Computed values

Compound  Symmetry  Case  observed  Theory  Remark  Result
Ge3Si5C4  Pm  -  -  GGA-PBE  -  atomic volume 13.8 Å³ per atom
GeSiO$_4$  P-6m2  using the HfSiO$_4$ cell parameters  -  GGA-PBEsol  -  electron band mass 0.35 mₑ
CdHgSe$_2$  P3m1  under an applied pressure of 3 GPa  -  GGA-PBE  -  cell length a 4.318 angstrom; cell parameter along the c axis 7.057 angstrom; mass per unit volume 6.864 g/cm3; average nearest-neighbor distance ⟨d$_{NN}$⟩ 2.639 angstrom; shortest Cd–X distance (X in the first shell) 2.632 angstrom; distance from cadmium to the furthest atom in its first coordination sphere 2.637 angstrom
Nb$_5$N$_6$  P6$_3$/mcm  -  -  PET-OMat-S (machine-learned potential)  -  ΔH$_f$ -1.05 eV atom⁻¹
IrAl$_2$  P4/mmm  -  -  vdW-DF-C09  doubtful  ⟨v$_F$⟩ 8.593 10⁵ m/s
Zn$_2$SSe  R3m  -  -  SevenNet-l3i5 (machine-learned potential)  -  atomic volume 21.9 Å³ per atom
RuFeCSe  -  sheet  -  GGA-PBEsol  -  N(E) within ~0.2 eV of E$_F$ 0.839 states/eV per atom; degree of spin polarisation around E$_F$ -29.47 %; maximum spin magnetic moment on a single atom 1.091 μB
WNbS$_4$  -  sheet, biaxially strained in plane by +2%  -  GGA-PBEsol  -  N(E) within ~0.2 eV of E$_F$ 0.414 states/eV per atom; strain-induced change in total energy 11.44 meV atom⁻¹; average in-plane stress (tensile positive) 3.034 N/m
O3-RhNaO$_2$  -  (0001) biaxial strain, ε = +0.75%  unstrained RhNaO2 (R-3m): band gap = 1.8 eV (298 K, UV-vis diffuse reflectance)  GGA-PBE  -  theoretical smallest valence-to-conduction band gap at the same k-point 1.450 eV
RhMn$_3$N  Pm-3m  -  -  PET-OMat-S (machine-learned potential)  -  atomic volume 11.9 Å³ per atom
NiCo$_7$Fe$_8$  P4/mmm  (001) biaxial strain, ε = -2%  -  GGA-PBE  -  strain perpendicular to the (001) plane 2.972 %
cubic potassium niobate  -  (001) biaxial strain, ε = +1%  unstrained KNbO3 (P4mm): volume = 12.98 Å³/atom (diffraction)  GGA-PBEsol  -  atomic volume 12.8 Å³ per atom
α-CsCl  Pm-3m  +1.5% biaxial strain in the (001) plane, other dimensions held  unstrained CsCl (Pm-3m): band gap = 8.3 eV  HSE  -  theoretical smallest valence-to-conduction band gap at the same k-point 6.503 eV
mercury telluride  F-43m  -  shear modulus = 14.6 GPa (290 K, Hill average from single-crystal stiffnesses), Young's modulus = 39.4 GPa (290 K, Hill average from single-crystal stiffnesses), C11 = 54.8 GPa (zincblende, 290 K), C12 = 38.1 GPa (zincblende, 290 K), C44 = 21.23 GPa (single crystal, 298 K), Poisson's ratio = 0.344 (isotropic average of measured elastic constants)  PET-OMat-S (machine-learned potential)  -  Hill-averaged shear modulus G$_H$ 17.59 GPa; modulus of elasticity (Hill average) 45.35 GPa; elastic modulus C$_{11}$ 50.36 GPa; elastic modulus C$_{12}$ 28.53 GPa; elastic modulus C$_{44}$ 24.22 GPa; ν$_H$ 0.289
GeZrO$_4$  Pc  -  -  GGA-PBEsol  -  mass per unit volume 5.984 g/cm3; average nearest-neighbor distance ⟨d$_{NN}$⟩ 1.869 angstrom; cell length a 4.854 angstrom; lattice parameter b 4.935 angstrom; cell parameter along the c axis 5.311 angstrom; conventional-cell β 96.20 deg
Al$_5$InP$_6$  Cm  -  -  PET-OMAD-S (machine-learned potential)  -  lowest zone-center optical phonon frequency (negative if imaginary) 62.04 cm^-1